DFT results

| crystal | space group | system | theory | remark | result | expt. |
|---|---|---|---|---|---|---|
| ordered Na0.5Li0.5S | P63/mmc | uniaxial strain ∥ [1-100]: +1.6% | DFT (PBEsol) | - | mean electron mass 0.37 electron masses | - |
| niobium monophosphide (NbP) | P63/mmc | atoms initially in the NiAs-type arrangement | PW91 | - | volume 16.1 Å³ per atom | - |
| InGa3O6 | Cm | - | MACE-MPA-0 (machine-learned potential) | - | volume 11.8 Å³ per atom | - |
| alpha-gallium sesquioxide | - | (11-20) biaxial strain, ε = -0.5% | DFT (PBE) | doubtful | hole mass (harmonic mean over directions) 1.397 m_e | - |
| Zn3Au3Si2 | Pmmm | 8 GPa | DFT-LDA | - | volume 14.4 Å³ per atom | - |
| ilmenite magnesium metastannate | - | - | r2SCAN meta-GGA | - | volume 11.2 Å³ per atom | - |
| ordered Mg0.5Zn0.5O | R-3m | uniaxial strain ∥ [0001]: -1.2% | DFT (PBE) | - | mean electron mass 0.26 electron masses | - |
| ordered Sn0.5Ge0.5Bi2Te4 | - | nanosheet, uniaxial strain of +3% in the sheet plane, transverse to the shortest primitive vector | GLLB-SC | - | hole mass (harmonic mean over directions) 0.399 m_e | - |
| Hf3NbO8 | P-4m2 | (110) biaxial strain, ε = +1.6% | r2SCAN meta-GGA | - | energy relative to the unstrained cell 6.479 meV/atom; mean in-plane stress, positive in tension 6.079 GPa | - |
| IrSi2 | Fm-3m | - | optB88-vdW | - | calculated band gap 0.00 eV | - |
| phenacite-type trigermanium tetranitride | - | uniaxial strain ∥ [0001]: -0.8% | r2SCAN meta-GGA | - | energy relative to the unstrained cell 0.987 meV/atom; uniaxial stress, positive in tension -3.229 GPa | - |
| CuAu-type In0.5Ga0.5P | - | - | DFT (PBE) | without LO-TO splitting | top optical phonon 326 cm⁻¹ | In0.5Ga0.5P (alloy, F-43m): highest zone-centre phonon 372 cm⁻¹ (infrared transmission) |
| CrTi2ZrN4 | P2/m | - | DFT (PBEsol) | - | energy of formation -1.54 eV per atom | - |
| Hf2CN | C2/m | C2/m site ordering | PET-OMAD-S (machine-learned potential) | - | volume 11.9 Å³ per atom | - |
| ordered Ba0.5Sr0.5TiO3 | I4mm | - | DFT (PBE) | doubtful | hole mass (harmonic mean over directions) 1.261 m_e | - |
| α-germanium(II) telluride | R3m | - | r²SCAN+rVV10 | doubtful: it includes the strain energy of another functional's geometry | energy of formation -0.04 eV per atom | formation enthalpy -7.8 kcal/mol (298 K) |
| PtCu2 | C2/m | (001) biaxial strain, ε = +1% | DFT (PBE) | - | volume 13.5 Å³ per atom | - |
| tetragonal BaTiO3 | P4mm | - | GW (G0W0 from LDA) | - | calculated smallest direct gap 3.789 eV | smallest direct gap 3.05 eV (tetragonal, single crystal, 298 K, from k^2 extrapolation, optical absorption edge) |
| W2MoO9 | P-3m1 | +0.8% uniaxial strain along [0001] | DFT (PBE) | doubtful: the gap is so narrow that the bands may be inverted | hole mass (harmonic mean over directions) 1.687 m_e | - |
| Pd3In2PCl | R3m | - | DFT (PBEsol) | - | density of states within about 0.2 eV of the Fermi level 0.352 states/eV per atom | - |
| ScNaF4 | R-3m | +2.4% [0001] uniaxial strain, lateral dimensions fixed | PET-MAD-S 1.6 (machine-learned potential) | - | energy relative to the unstrained cell 1.890 meV/atom; uniaxial stress, positive in tension 2.044 GPa | - |
| ordered Si0.5Ge0.25Sn0.25 | Cm | uniaxial strain ∥ [100]: -2.4% | MACE-MPA-0 (machine-learned potential) | - | energy relative to the unstrained cell 3.632 meV/atom; uniaxial stress, positive in tension -1.970 GPa | - |
| BiSbSe3 | R3m | - | PBE+D3(BJ) | without LO-TO splitting | top optical phonon 194 cm⁻¹ | - |
| NaGdS2 | R-3m | - | DFT-LDA | - | largest spin moment on one atom 6.766 μB | - |
| PbSnMoO6 | P312 | - | r2SCAN meta-GGA | - | energy of formation -1.85 eV per atom | - |
| HAlO2 | Pmmn | - | PBEsol+D3 | doubtful: it includes the strain energy of another functional's geometry | energy relative to the Pnma structure 94.10 meV/atom | - |
| NaCsGeBr6 | F-43m | - | r2SCAN meta-GGA | doubtful: it includes the strain energy of another functional's geometry | energy of formation -1.21 eV per atom | - |
| Hg3S2Se | P3m1 | - | PET-MAD-S 1.6+D3(BJ) (machine-learned potential) | - | elastic constant C44 10.01 GPa; Poisson's ratio (Hill average) 0.395; longitudinal speed of sound in a polycrystal 3.009 km/s; transverse speed of sound in a polycrystal 1.253 km/s; elastic Debye temperature 141.0 K | - |
| Nb2SnC MAX phase | P63/mmc | - | DFT (PBE) | - | density of states within about 0.2 eV of the Fermi level 0.450 states/eV per atom | - |
| ordered AgAl0.5Ga0.5S2 | I-4 | - | r2SCAN meta-GGA | - | energy of formation -0.79 eV per atom | - |
| ordered MgZnSi0.5Ge0.5O4 | Imm2 | - | DFT (PBEsol) | - | volume 9.9 Å³ per atom | - |
| Rb4FeSbCl12 | P4/mmm | (001) biaxial strain, ε = -2% | DFT (PBE) | - | volume 30.5 Å³ per atom | - |